When CaTlSCl (R3m) is calculated with r²SCAN+rVV10, the calculated band gap is 2.82 eV.
Experiment gives ZrTiO4 (alloy, Pbcn) a band gap of 3.65 eV (diffuse reflectance at room temperature). When zirconium titanate (Pmn2_1) is calculated with hybrid DFT (HSE06), the calculated band gap is 4.25 eV.
When CsRhS2 (C2/m) is calculated with M05, the calculated band gap is 2.89 eV.
When a (001)-oriented surface of ZnInGa (C2/m) (film 11.9 angstroms in thickness) is calculated with HSE03+SOC, the calculated band gap is 0.00 eV.